With revPBE+D3, we obtain for YBCO-124 (Ba2YCu4O8) an isotropic shear modulus of 40.4 GPa, an isotropic Young's modulus of 108 GPa, an isotropic Poisson's ratio of 0.336, an elastic constant C11 of 252 GPa, an elastic constant C12 of 73.0 GPa and an elastic constant C13 of 103 GPa.
With vdW-DF-cx, we obtain for cubic barium zirconium oxide (Pm-3m, #221) an isotropic shear modulus of 99.1 GPa, an isotropic Young's modulus of 247 GPa, an isotropic Poisson's ratio of 0.246, an elastic constant C11 of 323 GPa, an elastic constant C12 of 81.3 GPa and an elastic constant C13 of 81.3 GPa. Experimentally, it has a shear modulus of 97.2 GPa (polycrystal, 96% dense, 298 K), a Young's modulus of 243 GPa and a Poisson's ratio of 0.237 (polycrystal, 96% dense, 298 K).
With GGA-PBEsol, we obtain for Mg2Pb (Fm-3m) an isotropic shear modulus of 25.3 GPa, an isotropic Young's modulus of 62.4 GPa, an isotropic Poisson's ratio of 0.233, an elastic constant C11 of 67.5 GPa, an elastic constant C12 of 24.7 GPa and an elastic constant C13 of 24.7 GPa. Measurements on it find a shear modulus of 28.4 GPa (Voigt average from measured stiffnesses), a Young's modulus of 68.2 GPa, a Poisson's ratio of 0.21, a C11 of 71.7 GPa and a C12 of 22.1 GPa.
With PBE0, we obtain for rock-salt zirconium(III) nitride (Fm-3m, #225) an isotropic shear modulus of 165 GPa, an isotropic Young's modulus of 412 GPa, an isotropic Poisson's ratio of 0.251, an elastic constant C11 of 587 GPa, an elastic constant C12 of 121 GPa and an elastic constant C13 of 121 GPa. Experiment gives it a shear modulus of 157 GPa (cubic rocksalt), a Young's modulus of 510 GPa (fcc), a Poisson's ratio of 0.25, a C11 of 471 GPa (295 K, neutron scattering) and a C12 of 88 GPa (rock salt).